Simulation summary

[LDA] HfZrNbN₃ (Imm2), (100) plane strained biaxially by +1.5%: density of states within about 0.2 eV of the Fermi level = 0.354 states/eV per atom
[PBE] gamma-Ni: elastic Debye temperature = 490.3 K [lab value: Debye temperature = 450 K (face-centered cubic, calorimetric, low-temperature specific heat)]